DFT results

crystal	space group	case	theory	remark	result	observed
rocksalt hafnium carbide	-	-	r2SCAN meta-GGA	-	a-axis lattice constant 4.641 Å	a = 4.641 Å
BaIr$_{2}$P$_{2}$	I4/mmm	-	r2SCAN meta-GGA	-	a-axis lattice constant 3.958 Å; unit-cell parameter c 12.762 Å	a = 3.947, c = 12.559 Å (ThCr2Si2-type tetragonal, single crystal, single-crystal X-ray diffraction)
L12 ScIr$_{3}$	Pm$\bar{3}$m	-	DFT (PBEsol)	-	a-axis lattice constant 3.896 Å	-
wurtzite AlN co-doped with Ca (8.33% of cation sites) and Hf (8.33% of cation sites)	-	(0001) film, ε$_{xx}$ = ε$_{yy}$ = -3%, single SQS cell (Al$_{40}$Ca$_{4}$Hf$_{4}$N$_{48}$)	r2SCAN+rVV10	not checked against measurements	unit-cell parameter a 3.107 Å; c lattice parameter 5.159 Å	-
GaN, layered hexagonal, buckling suppressed by constraint, Dy dopant on 8.33% of cation sites	-	stress-free, Ga$_{44}$Dy$_{4}$N$_{48}$ SQS supercell, one configuration	DFT-LDA	not checked against measurements	unit-cell parameter a 3.341 Å; c lattice parameter 4.665 Å	-
zinc blende GaN with Zn on 4.17% of the cation sites and Ti on 4.17% of the cation sites	-	stress-free, one quasi-random Ga44Zn2Ti2N48 cell	r2SCAN+rVV10	not checked against measurements	unit-cell parameter a 4.498 Å	-
polar orthorhombic (Pca21) HfO2 with Mg on 3.12% of the cation sites and compensating vacancies on 1.56% of the O sites	-	(001) film at -3% biaxial strain, one quasi-random Hf31MgO63 cell	r2SCAN+rVV10	not checked against measurements	unit-cell parameter a 5.066 Å; lattice constant b 4.865 Å; c lattice parameter 5.158 Å	-
Cr-substituted polar orthorhombic HfO$_{2}$ with Cr on 6.25% of cation sites and 1.56% of the O sites vacant to compensate it	-	stress-free, Hf$_{30}$Cr$_{2}$O$_{63}$ SQS supercell, one configuration	DFT-LDA	not checked against measurements	unit-cell parameter a 5.171 Å; lattice constant b 4.968 Å; c lattice parameter 4.980 Å	-
gallium-doped Al$_{0.83}$Sc$_{0.17}$N, rocksalt phase, doping level 8.33% of cation sites	-	stress-free, Al$_{36}$Sc$_{8}$Ga$_{4}$N$_{48}$ SQS supercell, one configuration	r2SCAN+rVV10	-	unit-cell parameter a 4.141 Å	-
wurtzite ZnO with Li on 4.17% of the cation sites and Al on 4.17% of the cation sites	-	stress-free, one quasi-random Zn44Li2Al2O48 cell	DFT-LDA	not checked against measurements	unit-cell parameter a 3.177 Å; c lattice parameter 5.130 Å	-
polar orthorhombic (Pca21) HfO2 with Y on 3.12% of the cation sites, Gd on 3.12% of the cation sites and compensating vacancies on 1.56% of the O sites	-	stress-free, one quasi-random Hf30YGdO63 cell	r2SCAN meta-GGA	not checked against measurements	unit-cell parameter a 5.264 Å; lattice constant b 5.047 Å; c lattice parameter 5.089 Å	-
Sm-substituted polar orthorhombic HfO$_{2}$ with Sm on 6.25% of cation sites and 1.56% of the O sites vacant to compensate it	-	stress-free, Hf$_{30}$Sm$_{2}$O$_{63}$ SQS supercell, one configuration	r2SCAN meta-GGA	not checked against measurements	unit-cell parameter a 5.271 Å; lattice constant b 5.052 Å; c lattice parameter 5.095 Å	-